DFT results

## SiO₂ in C2/c, No. 15, under uniaxial strain of +3% in the [001] direction
PBE results
volume: 16.1 Å³ per atom
measured: unstrained SiO2 (C2/c): volume = 17.22 Å³/atom (diffraction)

## La3Au3As4 in I-43d
r²SCAN results
density: 9.133 g/cm³
mean distance to the nearest neighbour: 2.825 Å
lattice constant a: 9.833 Å
mean distance from the Au site to its 8 nearest neighbours: 2.878 Å

## In₂AlAs₃ in I4̄m2, No. 119, under biaxial strain of -3.6% in the (110) plane
r²SCAN results
volume: 25.5 Å³ per atom

## InGaMgO₄ in R3m, No. 160, under uniaxial strain of +0.5% in the [0001] direction
PBEsol results
energy relative to the unstrained cell: 0.122 meV/atom
uniaxial stress, positive in tension: 0.853 GPa